crystal; space group; system; expt.; method; remark; result
C22H12Se4; P-1; -; -; PBEsol+D3(BJ); -; hole mass (harmonic mean over directions) 2.301 m_e
tetragonal Cd₂SeTe; P4̄m2, #115; -; -; PBEsol; -; volume 31.2 Å³ per atom
cubic Cu₇Ag; Fm3̄m, #225; cell parameters taken from Pd₇Ag; -; LDA+SOC; -; "density of states within about 0.2 eV of the Fermi level 0.351 states/eV per atom; elastic constant C11 70.04 GPa; elastic constant C12 35.53 GPa"
trigonal Cd₄Sn₂STe₅; P3m1, #156; -; -; PBEsol; -; volume 26.9 Å³ per atom
Zr4N3; Cmmm; -1.2% biaxial strain in the (001) plane; -; r2SCAN; -; "density of states within about 0.2 eV of the Fermi level 0.372 states/eV per atom; energy relative to the unstrained cell 5.652 meV/atom; mean in-plane stress, positive in tension -5.172 GPa"
hexagonal ferrous sulfide; P6̄m2, #187; at a pressure of 3 GPa; -; MS1; not the ground state; net magnetic moment 1.87 μB per atom
hexagonal CoNi₃; P6̄m2, #187; +1.5% equibiaxial strain in (0001), other strain components zero; unstrained CoNi3 (alloy, Fm-3m): ordered moment 1.9 μB (for Co, neutron diffuse scattering); r2SCAN+rVV10; -; "density of states within about 0.2 eV of the Fermi level 1.195 states/eV per atom; mean Fermi velocity 2.955 10⁵ m/s; spin polarisation near the Fermi level -76.16 %; largest spin moment on one atom 2.008 μB; energy relative to the unstrained cell 8.196 meV/atom; mean in-plane stress, positive in tension 7.853 GPa"
orthorhombic Au₂Cu; Cmmm, #65; -; -; optB88-vdW; doubtful: it includes the strain energy of another functional's geometry; formation energy 0.00 eV per atom
YCrO3; Pnma; +0.8% uniaxial strain along [100]; -; vdW-DF; "not the ground state; doubtful: the result may have an error that comes from the set-up or the analysis"; mean electron effective mass 2.18 electron masses
D022 NbPd₃; I4/mmm, #139; biaxially strained by +3% in the (110) plane; -; MS0; -; "density of states within about 0.2 eV of the Fermi level 0.455 states/eV per atom; mean Fermi velocity 4.590 10⁵ m/s"
BeCd3SeTe3; Cm; -; -; HISS; -; calculated band gap 1.97 eV
trigonal ScTi₃Bi₂P₂; P3̄m1, #164; P3m1 ordering, 2% unlike pairs; -; r2SCAN; doubtful: a label or description may not fit the structure that was computed; "lattice constant a 3.718 Å; lattice constant c 26.29 Å"
orthorhombic InAlPAs; Pmm2, #25; -; -; r2SCAN; -; "lattice constant a 4.080 Å; lattice constant b 4.094 Å; lattice constant c 11.60 Å; density 4.246 g/cm³; mean distance to the nearest neighbour 2.478 Å"
Y3Sc3In2N8; P2/m; -; -; PET-OMAD-S+D3(BJ) (machine-learned potential); -; formation energy -1.53 eV per atom
monoclinic PdGeS₄; P2/m, #10; -; -; r2SCAN+D3(BJ); -; mean electron effective mass 0.36 electron masses
La4Bi3Te; Fmmm; -; -; PBEsol; -; volume 34.6 Å³ per atom